Calculations on CuAl2-type In$_{2}$Cu (space group I4/mcm) with PET-MAD-S 1.6 (machine-learned potential) yield a bulk modulus of 68 GPa.
With WC, we obtain for a (010)-oriented BiAs$_{3}$Se$_{6}$ surface (space group P2$_{1}$/m) (t$_{film}$ = 3.8 Å) an electron affinity of 3.73 eV.
Calculations on Co on the Fe site (site 4 of 5) in NiFe$_{5}$Mn (space group R3m) (with 5% cobalt) with DFT-r2SCAN yield a density of states within about 0.4 eV of the Fermi level of 0.820 states/eV per atom, a spin polarisation near the Fermi level of -61.27 %, a net spin moment of the cell of 71.8 μB and a largest spin moment on one atom of 3.386 μB.
Calculations on Cs1 F6 Hg1 Rb1 (space group P3m1, trigonal) with DFT-PBEsol yield a density of states within about 0.4 eV of the Fermi level of 0.597 states/eV per atom.
Calculations on a (100)-oriented surface of AlNbO$_{4}$ (aluminum niobate) (space group I4$_{1}$md) (t$_{film}$ = 9.7 Å) with DFT-HSE06 yield an ionization energy of 8.38 eV.
Calculations on TaZr$_{2}$Se$_{6}$ (space group C2/m) with rVV10 (remark: without LO-TO splitting) yield a top optical phonon of 245 cm-1.
Calculations on S on the Se site (site 2 of 2) in MgSe (magnesium selenide) (space group Pmmn) (with 8.33% sulfur) with r2SCAN0 yield a calculated widest gap near the Fermi level of 4.580 eV and a calculated gap between filled and empty levels of 4.580 eV. Experiment gives undoped MgSe (zinc blende, F-43m) a band gap of 4.05 eV (300 K).
With r2SCAN+D3(BJ), we obtain for a neutral Sn vacancy in K2CdSn (space group Cmcm) (32-atom cell) (remark: doubtful: the moment doesn't fit the electron count, so bands are partly filled on this k-mesh) a calculated gap between filled and empty levels of 0.000 eV.
With DFT-HSE06, we obtain for the (001) surface of Ni2B (space group Pnma) (12.5 Å film) (remark: doubtful: it includes the strain energy of another functional's geometry) a surface energy of 2.16 J/m2.
With DFT (LDA), we obtain for a neutral Pd monovacancy in In$_{4}$Pd$_{2}$Rh (space group I4/mmm) (28-atom supercell, referenced to the pure elements) (remark: doubtful: it includes the strain energy of another functional's geometry) a defect formation energy of 1.03 eV.
Calculations on Ta2NbWS8 (space group P3m1) with rVV10 yield a lattice constant a of 3.327 Å and a lattice constant c of 24.69 Å.
With PET-OMat-S (machine-learned potential), we obtain for MgMnF4 (space group C2/c) (remark: without LO-TO splitting) a top optical phonon of 462 cm-1.
Calculations on a neutral P-on-S antisite in Y$_{8}$As$_{3}$PS$_{3}$ (space group R-3m) (30-atom supercell, referenced to the pure elements) with DFT-r2SCAN yield a defect formation energy of 0.82 eV.
With DFT-HSE06, we obtain for Sn$_{2}$Ca$_{6}$O (space group Fm-3m) a calculated band gap of 0.66 eV.
With DFT-HSE06, we obtain for a neutral Sc monovacancy in Cu$_{2}$Sc$_{2}$Sr$_{3}$O$_{5}$Se$_{2}$ (space group I4/mmm) (periodic cell with 28 atoms) (remark: doubtful: the moment doesn't fit the electron count, so bands are partly filled on this k-mesh) a calculated widest gap near the Fermi level of 2.668 eV, a calculated gap between filled and empty levels of 0.000 eV, a net spin moment of the cell of 1.5 μB and a largest spin moment on one atom of 0.513 μB. In the lab, undoped Cu2Sc2Sr3O5Se2 (I4/mmm) shows a band gap of 2.9 eV.
With DFT-HSE06, we obtain for a (100)-oriented Ga$_{2}$InAs$_{2}$Sb surface (space group I-4m2) (t$_{film}$ = 10.5 Å) a calculated band gap of 1.06 eV.
Calculations on Al$_{2}$InY (space group P4/mmm) with DFT (LDA) yield a density of states within about 0.4 eV of the Fermi level of 0.377 states/eV per atom.
With SevenNet-0 (machine-learned potential), we obtain for Pt$_{2}$Rh$_{4}$Sc$_{2}$B (space group I4/mmm) a shear modulus (Hill average) of 36.87 GPa, a Young's modulus (Hill average) of 103.7 GPa, an elastic constant C11 of 241.4 GPa, an elastic constant C12 of 149.6 GPa, an elastic constant C13 of 157.1 GPa and an elastic constant C33 of 252.7 GPa.
With vdW-DF-cx, we obtain for TaSr$_{2}$N$_{3}$ (space group C2/c) an energy of formation of -1.57 eV/atom.
With SCAN, we obtain for NbIr (space group P4/mmm) a density of states within about 0.4 eV of the Fermi level of 0.796 states/eV per atom.
Calculations on an ultrathin sheet of ordered GaTe$_{0.5}$S$_{0.5}$ with DFT-HSE06 yield an electron affinity of 3.91 eV.
With DFT-PBEsol, we obtain for a neutral B vacancy in La3Rh9B2Ge (space group P-3m1) (30-atom cell) a density of states within about 0.4 eV of the Fermi level of 0.712 states/eV per atom.
With DFT-PBEsol, we obtain for Cd on the In site in InPt$_{2}$MgBa (space group I-4m2) (1 in every 5 substituted) a substitution energy of 0.41 eV.
Calculations on a (110)-oriented CuFeHf$_{2}$ surface (space group P4/mmm) (t$_{film}$ = 6.6 Å) with DFT-PBEsol yield a surface energy of 1.92 J/m2.